Simulation summary

ZnCN2 (R-3m)
functional: vdW-DF3-opt1
computed bandgap energy: 1.93 eV
experiment: ZnCN2 (I-42d): band gap = 4.32 eV (indirect gap)

In2AsN (P4/mmm), at 6 GPa
functional: HSE06 hybrid DFT
remark: without LO-TO splitting
maximum zone-center phonon frequency (no LO-TO splitting): 284 1/cm